The (100) surface plane of rutile titanium(IV) oxide (P4₂/mnm) (11.5 Å thick film) was studied in rSCAN, where its E_vac − E_VBM equals 8.09 eV. In experiments on TiO2 (P42/mnm), the ionisation energy is 8.2 eV ((110) face).

The (112̄0) surface plane of PtCs₂C₂ (P3̄m1) (8.6 Å thick film) was studied in PBEsol, where its E_vac − E_VBM equals 2.06 eV.